Calculated properties

## FeH2O2, 2D sheet, strained -1% along both in-plane axes
DFT-r2SCAN results
net spin moment: 0.8 μB per atom

## rock salt manganese sulfide, pressurized to 3 GPa
r²SCAN+rVV10 results
remark: not the ground state
net spin moment: 2.5 μB per atom

## EuF7HfTl [Cmcm]
PBE+U results
net spin moment: 0.7 μB per atom

## tricobalt boride [P-3m1]
DFT-PBEsol results
net spin moment: 0.7 μB per atom
expt.: Co3B (Pnma): net moment = 0.825 μB/atom (at a low temperature, on a bulk sample)

## L12 GaNi3
DFT-r2SCAN results
net spin moment: 0.2 μB per atom
expt.: GaNi3 (Pm-3m): saturation moment per atom = 0.029 μB (doped with 0.1 at.% Fe; printed per Fe atom, magnetization)

## lanthanum titanium trioxide [P3m1], at the lattice parameters of LaLuO3
rSCAN results
net spin moment: 0.2 μB per atom
expt.: unstrained LaTiO3 (phase not stated): saturation moment per atom = 0.0014 μB (polycrystal, 4.2 K, weak ferromagnet, approximate value)

## CoCrNa2O4 [P-3m1]
DFT-PBEsol results
net spin moment: 0.4 μB per atom

## AsO4V [Cmcm]
WC results
net spin moment: 0.3 μB per atom

## Ni2PdPt [I4/mmm]
WC results
net spin moment: 0.5 μB per atom

## FeInO3 [Pm-3m], at the lattice parameters of LaFeO3
PBE+U results
net spin moment: 0.9 μB per atom

## CrTiNbN3 [P3m1], -3% biaxial strain in the (0001) plane
WC results
net spin moment: 0.4 μB per atom

## Co2Ga3NaO8 [Pmna]
DFT-r2SCAN results
net spin moment: 0.0 μB per atom

## CaFeO2 [P4/mmm]
WC results
net spin moment: 0.8 μB per atom

## Cr3PtN [Pm-3m], +3.6% biaxial strain in the (111) plane
DFT-PBE results
net spin moment: 0.4 μB per atom

## iron selenide [P63/mmc], uniaxially strained by +0.75% along [1-100]
DFT (LDA) results
net spin moment: 0.8 μB per atom

## Cr2SeTe [P-3m1]
DFT-HSE06 results
net spin moment: 2.0 μB per atom